Formula  Symmetry  System  Functional  Remark  Result  observed
orthorhombic PtCu3Al8  C222  neutral aluminum-on-copper antisite (Al_{Cu}) (site 2 of 3), 36-atom cell  PBEsol  -  density of states within about 0.4 eV of the Fermi level 0.358 states/eV per atom  -
orthorhombic Pd4Ni2Ge3  Amm2  -  r2SCAN  -  volume 14.0 Å³ per atom  -
rhombohedral Hf3Zr2N5  R-3m  -  PBEsol  -  density of states within about 0.4 eV of the Fermi level 0.311 states/eV per atom  -
trigonal silicon carbide (SiC)  P3m1  -  PET-MAD-S 1.6 (machine-learned potential)  -  volume 10.6 Å³ per atom  SiC (R3m): volume = 10.33 Å³/atom (diffraction)
GaBN2  P3m1  neutral B-on-Ga antisite, 36-atom cell, from the pure elements  TPSS  doubtful: it includes the strain energy of another functional's geometry  formation energy -1.90 eV  -
TiSi2  -  (010) film, about 8 Å thick, with Al for the outermost Si  PBE  -  work function 4.35 eV  -
indium nitride (InN)  -  thin film exposing the (11-20) face, about 7 Å thick, with Ga for the outermost In  PBEsol  -  calculated smallest direct gap 0.894 eV  -
rock-salt scandium nitride  -  neutral scandium vacancy (V_{Sc}), 32-atom cell  PBEsol  -  density of states within about 0.4 eV of the Fermi level 0.259 states/eV per atom  -
monoclinic HfTiZrSe4Te2  Cm  -  r²SCAN+D3(BJ)  -  volume 26.2 Å³ per atom  -
rhombohedral MgZnO2(11-20) slab  R-3m  6.0 Å film  rigid-ion Morse (force field)  -  surface energy 1.96 J/m²  -
theta-Al2O3  C2/m  (100) surface, 5.8 Å film  PBE  -  ionization energy 6.99 eV  -
trigonal H2NiO2  P-3m1  two-dimensional structure, 4 layers  LDA+U  -  largest spin moment on one atom 1.701 μB  -